DFT results

At the TM level, Fe1 Ti5 (P4/mmm, tetragonal) shows an average volume per atom of 15.6 Å^3/atom. According to MACE-MPA-0 (machine-learned potential), Fe1 V2 (Cmcm, orthorhombic) has an average volume per atom of 12.4 Å^3/atom. At the optPBE-vdW level, Li2AgBiS4 (I-42m) shows an average volume per atom of 23.6 Å^3/atom. At the DFT-r2SCAN level, Fe1 Na1 S3 (R-3, rhombohedral) (-2% biaxial strain in the (0001) plane) shows an average volume per atom of 18.7 Å^3/atom. At the SevenNet-0 (machine-learned potential) level, BeAg2TiSe4 (I-4) (at 3 GPa) shows an average volume per atom of 22.8 Å^3/atom. At the rigid-ion Morse (force field) level, O3 Sr1 Zr1 (Imma, orthorhombic) shows an average volume per atom of 14.1 Å^3/atom. When O3 Sr1 Zr1 (Pnma) is measured, the volume is 13.79 Å³/atom (diffraction). According to PET-MAD-S 1.6 (machine-learned potential), C3 N1 Nb2 Ti2 (Cmmm, orthorhombic) has an average volume per atom of 10.7 Å^3/atom. According to HSEsol, ordered In0.8Ga0.2As0.8Sb0.2 (R3m, rhombohedral) has an average volume per atom of 27.8 Å^3/atom. At the DFT-PBEsol level, Ti3Mg2 (R-3m) shows an average volume per atom of 18.3 Å^3/atom. At the DFT (LDA) level, half-Heusler TiIrSb (F-43m, cubic) shows an average volume per atom of 18.5 Å^3/atom. At the DFT (LDA) level, Ga5 Hf2 Zn1 (Cmmm, orthorhombic) shows an average volume per atom of 16.1 Å^3/atom. At the TM level, Al2 As4 Mg1 Sn1 (I-42m, tetragonal) shows an average volume per atom of 24.7 Å^3/atom. According to DFT-r2SCAN, ordered Ba0.75Ca0.25Si2 (R32, rhombohedral) has an average volume per atom of 24.4 Å^3/atom. According to DFT (LDA), Cr1 Rh1 (Pmma, orthorhombic) has an average volume per atom of 12.1 Å^3/atom. At the HISS level, EuC2 (I4/mmm) shows an average volume per atom of 18.4 Å^3/atom. Measurements on EuC2 (C2/c) find a volume of 18.70 Å³/atom (298 K, diffraction). At the DFT-PBEsol level, Ga2 Ge2 O7 (Fd-3m, cubic) shows an average volume per atom of 9.6 Å^3/atom. At the DFT-r2SCAN level, Fe7Pt (Im-3m) shows an average volume per atom of 12.3 Å^3/atom. At the DFT-r2SCAN level, Al6 In1 Sb7 (R3m, rhombohedral) shows an average volume per atom of 30.2 Å^3/atom. At the DFT-PBEsol level, ordered K1.5Rb0.5Se0.5Te0.5 (R3m, rhombohedral) shows an average volume per atom of 41.7 Å^3/atom. According to DFT-HSE06, Ag1 Pd4 (C2/m, monoclinic) has an average volume per atom of 15.4 Å^3/atom. At the MS-PBEl level, Co1 Ir3 Ta2 (R-3m, rhombohedral) shows an average volume per atom of 14.8 Å^3/atom. At the N12-SX level, As1 Br2 Sb1 Sn4 (P2/m, monoclinic) shows an average volume per atom of 30.4 Å^3/atom. According to PET-OMat-S (machine-learned potential), hexagonal Mg3BN3 has an average volume per atom of 12.7 Å^3/atom. Experimentally, it has a volume of 12.46 Å³/atom (diffraction). According to DFT (LDA), Zn2GaAl (C2/m) has an average volume per atom of 14.9 Å^3/atom.